Li-Mg-Pb compound Li₂MgPb (space group Fm3̄m) by PBEsol -> atomic volume 19.1 Å3/atom; vs experiment: volume = 19.49 Å³/atom (diffraction)
Al₃PAs₂ (space group P3m1) by PBE -> vt (polycrystal) 3.630 km s⁻¹, θD^el 424.5 K
2H-SiC (space group P63mc), +1.2% uniaxial strain along [1-100] by PBEsol+D3 -> atomic volume 10.5 Å3/atom; vs experiment: unstrained SiC (P63mc): volume = 10.34 Å³/atom (diffraction)
magnesium cadmium zinc oxide MgCdZn₂O₄ (space group P4̄2m) by TPSS (remark: doubtful: it includes the strain energy of another functional's geometry) -> formation energy -1.61 eV atom⁻¹
zirconium cobalt silicide ZrCo₆Si₆ (space group P6/mmm) by BLYP -> density of states within about 0.4 eV of the Fermi energy 0.667 states/eV per atom
MgNiF4 (space group Cmmm) by r2SCAN -> calculated Eg 3.10 eV
zirconium molybdenum sulfide ZrMoS₅ (space group I4mm) by PBE -> density of states within about 0.2 eV of the Fermi energy 0.530 states/eV per atom
Fe-Co compound FeCo (space group R3̄m), in the IrCo lattice by PBEsol -> magnetization M 2.18 Bohr magnetons per atom; vs experiment: unstrained FeCo (phase not stated): saturation moment per atom = 2.4 μB (293 K)
SnGeSSe, two-dimensional crystal by PBEsol -> average electron effective mass 0.21 m_e
V-Mo-Ru compound V₂MoRu (space group Fm3̄m) by r2SCAN -> calculated Eg 0.00 eV
Si (space group I4/mmm), started as Immm by LDA -> atomic volume 14.0 Å3/atom; vs experiment: Si (Fd-3m): volume = 20.02 Å³/atom (298 K, diffraction)
Sr₂TeCl₂ (space group Ibam) by PBE -> atomic volume 40.7 Å3/atom
LiZnPO4 (space group I-4), -1% uniaxial strain along [001] by PBEsol -> atomic volume 11.8 Å3/atom; vs experiment: unstrained LiZnPO4 (Cc): volume = 11.97 Å³/atom (diffraction)
Ir₃Mo₃Ge₂Si (space group P6̄) by PET-OMat-S (machine-learned potential) (remark: without LO-TO splitting) -> top zone-centre optical mode 431 cm-1
Zr-Mn-Al compound ZrMn₄Al₈ (space group I4/mmm), under 2 GPa pressure by PBEsol -> density of states within about 0.4 eV of the Fermi energy 0.650 states/eV per atom
In5PAs4 (space group R3m) by WC (remark: doubtful: it includes the strain energy of another functional's geometry) -> formation energy -0.20 eV atom⁻¹